Simulation summary

[DFT (PBEsol)] ZnReO3 (space group R-3): mean atomic volume = 10.3 Å3/atom
[DFT (PBEsol)] Ni₃Sn₄ (space group No. 12), under an applied pressure of 10 GPa: mean atomic volume = 16.2 Å3/atom; vs experiment: Ni3Sn4 (C2/m) at ambient pressure: volume 17.86 Å³/atom (diffraction)
[r2SCAN meta-GGA] TiCoGe (space group No. 189), (0001) plane strained biaxially by +1.2% (remark: doubtful): mean atomic volume = 13.6 Å3/atom
[DFT (PBEsol)] HfAuAl (space group No. 38) (remark: doubtful: it relaxed to a cell whose proportions differ from the given one's by over 8%): mean atomic volume = 17.7 Å3/atom
[HSE06+D3(BJ)] La₂TeSeCl₂ (space group No. 25): mean atomic volume = 33.1 Å3/atom
[r2SCANh] CaCuTeF (space group P4/nmm), -1.5% biaxial strain in the (001) plane: mean atomic volume = 18.6 Å3/atom
[r2SCAN meta-GGA] BaPdPO₆ (space group No. 149): mean atomic volume = 13.5 Å3/atom
[PET-OMAD-S (machine-learned potential)] γ-TiCu, (100) plane strained biaxially by +1.2%: mean atomic volume = 13.9 Å3/atom; vs experiment: unstrained TiCu (P4/nmm): volume 14.22 Å³/atom (diffraction)
[HSEsol] ZrScRh10 (space group C2/m): mean atomic volume = 14.1 Å3/atom
[DFT (PBEsol)] CdZn₃Se₃Te (space group No. 160): mean atomic volume = 25.1 Å3/atom
[PET-OMat-S (machine-learned potential)] AgAuIn₂ (space group No. 164): mean atomic volume = 23.8 Å3/atom
[r2SCAN meta-GGA] MgAuZn₂Se₄ (space group No. 121): mean atomic volume = 24.2 Å3/atom
[HISS] SrAuIn (space group No. 2): mean atomic volume = 27.0 Å3/atom
[vdW-DF2] GeO (space group No. 186): mean atomic volume = 18.7 Å3/atom
[r2SCAN+D3(BJ)-ATM] TiO₂-II (space group No. 60), [010] axis strained uniaxially by +2.4%: mean atomic volume = 10.3 Å3/atom; vs experiment: unstrained TiO2 (P42/mnm): volume 10.41 Å³/atom (diffraction)
[r2SCAN meta-GGA] HfPbSi₂O₈ (space group No. 119): mean atomic volume = 11.2 Å3/atom